First-principles data

HISS predicts that a (010) film of Cd2HgTe3 (about 14 Å thick ({110} on the underlying cubic axes)) has an ionization energy of 5.71 eV.
PBEsol gives a sheet of NiBi2F8 an ionization energy of 6.96 eV.
MS-PBEl predicts that the (110) face of InFrO<sub>2</sub> (I-42d) (film thickness 11.2 Å) has an ionization energy of 4.29 eV.
r2SCAN+D3(BJ) gives a 2D slab of vanadium trifluoride oxide (VOF<sub>3</sub>) (Cmc2<sub>1</sub>) (N = 2 layers) an ionization energy of 10.33 eV.
HSE06 gives the (111) surface of Rb2RuI6 (Fm-3m) (19.1 Å film) an ionization energy of 6.00 eV.
LDA predicts that the (010) face of Bi<sub>3</sub>SbTe<sub>6</sub> (P2<sub>1</sub>/m) (film thickness 4.3 Å) has an ionization energy of 5.19 eV.
HSE06 gives the (110) face of SnTiS<sub>4</sub> (Imma) (film thickness 5.0 Å) an ionization energy of 6.63 eV.
HSE06@PBE gives the (110) face of sphalerite zinc telluride (film thickness 4.3 Å) an ionization energy of 5.91 eV. In the lab, it shows an ionisation energy of 5.75 eV ((110) face).
vdW-DF2 predicts that the (010) surface of Ag2HgGeSeTe3 (Cm) (13.3 Å film) has an ionization energy of 5.63 eV.
PBEsol gives neutral antisite tin on the sulfur sublattice (3-fold site) in a sheet of ditin trisulfide (Sn<sub>2</sub>S<sub>3</sub>) (30 atoms/cell) (remark: doubtful) an ionization energy of 5.24 eV.
HSE06 gives cesium magnesium tribromide(10-10) surface (P63/mmc, hexagonal) (19.6 Å film) an ionization energy of 6.56 eV.
r2SCAN+rVV10 predicts that a sheet of Cu2SnCl6 (R-3) (1 layer) has an ionization energy of 6.01 eV.
r²SCAN gives the (010) face of CdK<sub>2</sub>SbH (P2<sub>1</sub>/m) (film thickness 7.2 Å) an ionization energy of 3.48 eV.
HSE06 gives the (11-20) surface of CuGePS (R3m) (3.7 Å film) an ionization energy of 5.98 eV.
optPBE-vdW gives the (110) surface of ScInZnSe3 (Cmcm) (3.7 Å film) an ionization energy of 5.19 eV.
HSE06@PBE gives the (100) face of ordered PbS<sub>0.5</sub>Se<sub>0.25</sub>Te<sub>0.25</sub> (C2/m) (film thickness 7.0 Å) an ionization energy of 5.59 eV.
HISS gives the (010) face of ordered CdS<sub>0.2</sub>Se<sub>0.4</sub>Te<sub>0.4</sub> (Cm) (film thickness 8.8 Å) an ionization energy of 6.34 eV.
r2SCAN+D3(BJ) gives a sheet of SbSeCl (P3m1) (2 layers) (remark: doubtful) an ionization energy of 5.17 eV.
SOGGA gives a 2D slab of Ga<sub>5</sub>InTeSe<sub>5</sub> (remark: doubtful) an ionization energy of 5.54 eV.
PBEsol predicts that the (100) face of dimagnesium tricarbide (Mg<sub>2</sub>C<sub>3</sub>) (C2/m) (film thickness 9.3 Å) has an ionization energy of 4.13 eV.
TASK predicts that a 2D slab of WSTe (Imm2) (N = 2 layers) has an ionization energy of 4.74 eV.
optB86b-vdW gives the (001) face of barium indium oxide (Ba<sub>2</sub>In<sub>2</sub>O<sub>5</sub>) (C2/m) (film thickness 17.8 Å) an ionization energy of 4.93 eV.
vdW-DF gives the (110) surface of antifluorite Li2S (Fm-3m) (12.0 Å film) an ionization energy of 5.45 eV.
r²SCAN gives a 2D slab of VMg<sub>2</sub>I<sub>6</sub> (P-31m) (1L nanosheet) an ionization energy of 5.47 eV.